Simulation summary

SrCrHO2 [Ama2]
functional: r2SCAN
volume: 11.7 Å³ per atom

CuHgMn2O6 [C2/m]
functional: r2SCAN
volume: 14.4 Å³ per atom

Mo2ReO6 [P42/mnm], NSP calculation
functional: r2SCAN
formation energy: -1.87 eV per atom

HfF4 [P4/nbm]
functional: r2SCAN+rVV10
volume: 12.0 Å³ per atom
expt.: HfF4 (C2/c): volume 11.89 Å³/atom (diffraction)

KBaPdAs [Pnma]
functional: r2SCAN
density: 5.27 g/cm³
energy above competing phases: 9 meV/atom
cohesive energy: 3.28 eV/atom

corundum-type Ti2O3, double counting: fixed, kelvin: 600
functional: PBEsol+DMFT at 600 K with a fixed double counting, paramagnetic
paramagnet's gap by DMFT: 0.0 eV
mass enhancement by DMFT: 1.4
electronic heat capacity coefficient γ by DMFT, per formula unit: 6.7 mJ/(mol K²)
paramagnet's largest lasting local moment along one axis by DMFT: 0.2 μB
largest instantaneous local moment along one axis by DMFT: 1.35 μB
expt.: Ti2O3 (corundum, R-3c): band gap 0.2 eV (298 K)

LiMn3AsTe2 [P21/m]
functional: r2SCAN
volume: 25.5 Å³ per atom

BiSeBr [Pnma]
functional: r2SCAN+D4
net magnetic moment: 0.00 μB per atom